DFT results

At the DFT (PBEsol) level, V(N)^0 in α-LiH2N (32-atom cell, from the pure elements) shows a formation enthalpy of 3.15 eV.

According to DFT (PBEsol), V(In)^0 in In3Al2GaN6 [P31m] (36-atom cell) has a calculated widest band gap in the vicinity of the Fermi level of 0.385 eV and a calculated E_LUMO − E_HOMO of 0.000 eV.

At the PBE+D3(BJ) level, an atomically thin sheet of WS2 [P63/mmc] (5 layers) shows a cleaving energy of 0.59 J m⁻².

According to HSE06@PBE, Ruddlesden-Popper Ba2PbO4 (001) [I4/mmm] (6.7 Å film) has an electron affinity of 2.27 eV.

At the r2SCAN meta-GGA level, PtNi2 [P21/m] shows a density of electronic states g(E) within roughly 0.2 eV on either side of the Fermi level of 0.847 states/eV per atom, a near-E_F spin polarization of -63.84 % and a maximum local spin moment of 0.951 Bohr magnetons.

At the DFT (PBE) level, bcc Fe shows an average volume per atom of 11.3 A^3/atom. In the lab, it shows a volume of 11.64 Å³/atom (10 K, diffraction).

At the DFT (PBEsol) level, In(Zn) in Zn2Al3 [C2/m] (1 in 14) shows a density of electronic states g(E) within roughly 0.4 eV on either side of the Fermi level of 0.358 states/eV per atom.

At the DFT (PBE) level, Si2CGe [P3m1] shows an average volume per atom of 16.1 A^3/atom.

At the r2SCAN meta-GGA level, Pt9Ga2Sn [P-3m1] (remark: doubtful: it includes the strain energy of another functional's geometry) shows a ΔE_mix vs. Pm-3m Pt3Ga and Pm-3m Pt3Sn of -0.924 meV per atom.

At the DFT (PBE) level, orthorhombic NiSi (100) [Pnma] (10.3 Å film) (remark: doubtful: it includes the strain energy of another functional's geometry) shows a surface energy γ of 2.14 J m⁻².

According to DFT (PBEsol), an atomically thin sheet of Ba2ZrSnP2Cl2 (remark: doubtful: the cell and its end members may not have kept one structure) has a ΔE_mix vs. isostructural 2D BaSnPCl and 2D BaZrPCl of -68.37 meV per atom.

According to rev-vdW-DF2, Ta2Se (100) [P4/nmm] (8.4 Å film) has a work function of 4.26 eV.

According to HSE06 hybrid DFT, a thin (101)-oriented layer of LiMgN (about 12 Å thick) has an electron affinity of 1.75 eV.

According to PBE+D3(BJ), an atomically thin sheet of ordered Sn0.5Ge0.5S2 [P2/m] (3 layers) has an electron affinity of 5.58 eV.

According to DFT (PBE), the (010) surface of Ta2AsP [Imm2] (5.1 Å film) has a work function of 4.52 eV.

At the DFT (PBE) level, ordered Ta0.5Nb0.5C (11-20) [P-6m2] (5.5 Å film) shows a work function of 3.98 eV.